Calculations on CuScSiO4 in I212121 (at 3 gigapascals) with rSCAN yield an effective mass of electrons of 0.68 m₀. Calculations on the thallium indium vanadium oxide TlInV2O6 in R-3 (R-3 configuration, 100% heteroatomic pairs) with PBEsol (remark: doubtful) yield an effective mass of electrons of 8.89 m₀. With PBEsol+D3, we obtain for Al2PBr in R3m an effective mass of electrons of 0.37 m₀. With PBEsol, we obtain for AgLiS in Cmcm an effective mass of electrons of 0.35 m₀. Calculations on an isolated sheet of indium bromide InBr with WC yield an effective mass of electrons of 0.28 m₀. Calculations on ordered Ba0.5Ca0.5HfO3 in Pm (+1.5% [010] uniaxial strain) with PBEsol yield an effective mass of electrons of 0.55 m₀. Calculations on ordered AlAs0.5P0.5 in R3m with PBE+D3(BJ) yield an effective mass of electrons of 0.32 m₀. Calculations on GeSn5N8 in F-43m (-1.5% uniaxial strain along [001]) with SCAN yield an effective mass of electrons of 0.12 m₀. Calculations on Zr3Ge3N8 in R3 (ε_biax = +2% in the (0001) plane) with r²SCAN (remark: doubtful) yield an effective mass of electrons of 1.22 m₀. With PBEsol, we obtain for CuAlSSe in Cc an effective mass of electrons of 0.16 m₀. With AM05, we obtain for Cs2PtC2 in P-3m1 (-2.25% biaxial strain in the (10-10) plane) an effective mass of electrons of 0.27 m₀. Calculations on the lithium carbide LiC in Immm with PBE yield an effective mass of electrons of 0.61 m₀. With PBEsol+D3(BJ), we obtain for MgZnO2 in R3m (+2.4% biaxial strain in the (0001) plane, other dimensions held) an effective mass of electrons of 0.23 m₀. Calculations on KNa2AuO2 in I4mm with PBEsol+D4 yield an effective mass of electrons of 0.98 m₀. Calculations on tetragonal SrTiO3 with PBE yield an effective mass of electrons of 0.62 m₀. Experimentally, it has an electron mass of 1.5 m_e (single crystal, quantum oscillations). With SCAN, we obtain for ordered PbZr0.5Ti0.5O3 in I4mm (ε_biax = -1% in the (001) plane) (remark: doubtful) an effective mass of electrons of 0.91 m₀.